{"formula": "CdZnSn2O6", "sg": "R3", "xc": "MACE-MPA-0+D3(BJ) (machine-learned potential)", "min. optical phonon freq. at Γ (imag. as negative) [cm-1]": 109.4}
{"formula": "orthorhombic intermetallic Fe4Co3Pt", "sg": "No. 65", "xc": "WC", "electronic density of states near the Fermi level (within about 0.2 eV) [states/eV per atom]": 0.995, "spin polarization near the Fermi level [%]": -68.97, "maximum spin magnetic moment on a single atom [Bohr magnetons]": 2.825}
{"formula": "NbMo2ReS8", "sg": "P3m1", "case": "-1.5% biaxial strain in the (0001) plane", "xc": "rev-vdW-DF2", "total magnetic moment per atom [Bohr magnetons per atom]": 0.01}
{"formula": "orthorhombic zirconium titanium oxide (ZrTiO4)", "sg": "No. 65", "xc": "PBEsol", "computed VBM–CBM gap [eV]": 2.05, "observed": "ZrTiO4 (alloy, Pbcn): band gap 3.65 eV (diffuse reflectance at room temperature)"}
{"formula": "hexagonal diamond Si", "sg": "P63/mmc", "xc": "LDA", "remark": "without LO-TO splitting", "top zone-centre optical mode [cm-1]": 515, "observed": "highest zone-centre phonon 516 cm⁻¹ (4-layer polytype, powder, Raman at room temperature)"}
{"formula": "cubic intermetallic CoRuAl", "sg": "No. 216", "case": "on the lattice of CoCuAl", "xc": "LDA", "total magnetic moment per atom [Bohr magnetons per atom]": 0.60}
{"formula": "rhombohedral scandium yttrium nitride (Sc4YN5)", "sg": "No. 166", "xc": "r²SCAN", "orientationally averaged effective hole mass (harmonic average) [m0]": 0.355}
{"formula": "tetragonal intermetallic CdBi2", "sg": "No. 98", "xc": "rSCAN", "computed VBM–CBM gap [eV]": 0.00}
{"formula": "trigonal zirconium tungsten nitride (ZrW5N6)", "sg": "No. 162", "case": "+0.5% uniaxial strain along [1-100]", "xc": "PBE", "atomic volume [Å³ per atom]": 10.5}
{"formula": "orthorhombic intermetallic MoAg", "sg": "No. 65", "case": "+1.6% biaxial strain in the (001) plane, other dimensions held", "xc": "LDA", "electronic density of states near the Fermi level (within about 0.2 eV) [states/eV per atom]": 0.722, "mean Fermi velocity ⟨vF⟩ [10⁵ m/s]": 5.543, "elastic strain energy [meV per atom]": 12.67, "⟨σ∥⟩ (tension positive) [GPa]": 8.050}
{"formula": "AlB2P2As", "sg": "I-4m2", "xc": "HSE06@PBE", "computed VBM–CBM gap [eV]": 1.27}
{"formula": "Cu2GaScO4", "sg": "P-3m1", "xc": "LDA (VWN)", "conduction-band effective mass [m0]": 0.47}
{"formula": "tetragonal hafnium titanium sulfide (HfTiS4)", "sg": "No. 115", "xc": "GW (G0W0 from PBE)", "computed direct band gap [eV]": 1.080}
{"formula": "trigonal chromium cobalt telluride (CrCoTe2)", "sg": "No. 164", "xc": "PBE", "remark": "doubtful: it includes the strain energy of another functional's geometry", "formation energy [eV/atom]": -0.05}
{"formula": "cubic intermetallic LuPtCu4", "sg": "No. 216", "xc": "PBEsol", "formation energy [eV/atom]": -0.43}
{"formula": "ZrTiAs2Br2", "case": "freestanding sheet", "xc": "HSE06", "computed VBM–CBM gap [eV]": 0.00}
{"formula": "bismuth chloride (BiCl3)", "case": "freestanding sheet, -1.2% biaxial strain in its plane", "xc": "HSE06@PBE", "IP [eV]": 8.32}
{"formula": "trigonal intermetallic NbMo2", "sg": "No. 164", "xc": "PBE", "electronic density of states near the Fermi level (within about 0.2 eV) [states/eV per atom]": 0.524, "mean Fermi velocity ⟨vF⟩ [10⁵ m/s]": 8.074}
{"formula": "hexagonal CdS", "xc": "PBEsol", "bulk modulus [GPa]": 61, "observed": "bulk modulus 59 GPa (hexagonal, 293 K, polycrystal average from single-crystal data)"}
{"formula": "Cd2ZnTe3", "sg": "I-4m2", "xc": "PBE0", "computed direct band gap [eV]": 2.139}
{"formula": "tetragonal iron silver antimonide (Fe3Ag3Sb2)", "sg": "No. 99", "xc": "MACE-MPA-0 (machine-learned potential)", "atomic volume [Å³ per atom]": 17.2}
{"formula": "monoclinic tantalum niobium oxide (TaNbO5)", "sg": "No. 10", "xc": "optB88-vdW", "remark": "doubtful", "conduction-band effective mass [m0]": 1.47}
{"formula": "In2GaP3", "sg": "Imm2", "xc": "PBEsol", "ρ [g/cc]": 4.619, "average nearest-neighbor distance [Å]": 2.420, "cell parameter a [Å]": 4.044, "b-axis lattice constant [Å]": 12.15, "cell parameter along the c axis [Å]": 5.741, "⟨d⟩ from the P site to its 4 NNs [Å]": 2.483}
{"formula": "MgZnO2", "sg": "P3m1", "case": "-0.75% uniaxial strain along [11-20]", "xc": "PBE", "orientationally averaged effective hole mass (harmonic average) [m0]": 0.890, "elastic strain energy [meV per atom]": 0.288, "σ (uniaxial, tension positive) [GPa]": -0.918}